First-principles data

crystal, space group, system, method, remark, volume [Å³/atom], expt.
Co1 W5, "Cmmm, orthorhombic", -, HSE06, doubtful, 15.2, -
O6 Ru2 Sr1, "P-31m, trigonal", -0.75% biaxial strain in the (11-20) plane, PBEsol, -, 13.4, -
Cu5 Ni1 Pt4, "P4/mmm, tetragonal", +2% biaxial strain in the (001) plane, PET-OMat-S (machine-learned potential), -, 13.3, -
Cu2 Lu1 Mg1, "Fm-3m, cubic", -, HSE06, -, 17.9, -
Br, "I4/mmm, tetragonal", -, r²SCAN+rVV10, -, 28.1, "Br (Cmce): volume 32.99 Å³/atom (170 K, diffraction)"
Ag1 Cu1, "P21/m, monoclinic", -1.5% uniaxial strain along [001], PBEsol, -, 14.0, -
C54 TiGe2, -, +3% uniaxial strain along [010], PBEsol, -, 15.9, unstrained TiGe2 (Fddd): volume 15.97 Å³/atom (diffraction)
Ir1 La8 Ru1 Zn6, "Cmmm, orthorhombic", at 1 GPa, PBEsol, -, 23.8, -
In1 Y1 Zn1, "C2/m, monoclinic", -, r2SCAN, -, 22.6, -
Ba3 Hf2 O9 Sn1, "P4/mmm, tetragonal", at 1.5 GPa, PET-MAD-S 1.6 (machine-learned potential), -, 14.3, -
Ag1 Hf1 Zr1, "P4/nmm, tetragonal", -, PBEsol, -, 20.2, -
laitakarite (Bi4Se3), "R-3m, rhombohedral", -, PET-OMat-S+D3(BJ) (machine-learned potential), -, 29.9, volume 30.08 Å³/atom (diffraction)
1T-NbS2, "P-3m1, trigonal", +2.4% uniaxial strain along [1-100], r²SCAN+D3(BJ), -, 19.4, -
Cu1 P1 Pt1 Te2, "Cmc21, orthorhombic", +1% biaxial strain in the (100) plane, r2SCAN, -, 21.8, -
Al1 B1 Cu2 Se4, "I-4, tetragonal", -, HSE06, -, 19.4, -
Mo1 P1, "P63/mmc, hexagonal", -, LDA, -, 13.9, Mo1 P1 (P-6m2): volume 14.35 Å³/atom (diffraction)
C1 Se2, "P42/mnm, tetragonal", at 3 GPa, r²SCAN+D4, -, 24.1, -
Pb5 Se6 Sn1, "P-3m1, trigonal", +2% uniaxial strain along [0001], SG4, -, 27.9, -
Cu2 O2 Sr1, "I41/amd, tetragonal", -, PET-OMat-S (machine-learned potential), -, 15.0, -
SrMnNiGe2, F222, F222 order, r²SCAN+rVV10, -, 18.7, -
Cl, I4/mmm, -, rVV10, -, 23.2, "Cl (Cmce): volume 28.35 Å³/atom (100 K, diffraction)"
Nb2 W9, "C2/m, monoclinic", -, PBEsol, -, 16.0, -
nickeline (NiAs), "P63/mmc, hexagonal", +3% biaxial strain in the (10-10) plane, PET-OMat-S (machine-learned potential), -, 14.8, unstrained NiAs (P63/mmc): volume 14.07 Å³/atom (diffraction)
Ni9ZnGa2, P4/mmm, -, PBEsol, -, 11.0, -
Chevrel-phase NpMo6Se8, -, +1% biaxial strain in the (0001) plane, MACE-MPA-0 (machine-learned potential), -, 21.0, -
Co6 W7, "R-3m, rhombohedral", +1.2% biaxial strain in the (10-10) plane, PBEsol, -, 13.0, -
Al4As3Sb, R3m, -1% uniaxial strain along [0001], LAK, -, 25.1, -
Hf2 Sn3 Te10, "P-3m1, trigonal", -, rev-vdW-DF2, -, 31.5, -
Mo6 Pb1 Sn1, "Pm-3, cubic", -0.75% biaxial strain in the (001) plane, r2SCAN, -, 16.7, -
Hg1 Pb3 Se2 Te2, "Amm2, orthorhombic", -, r2SCAN, -, 32.3, -
S3 Si2, "P-31m, trigonal", -, rev-vdW-DF2, -, 19.2, -
Ru12Al2Ge, I4/m, -, PET-OMat-S (machine-learned potential), -, 13.9, -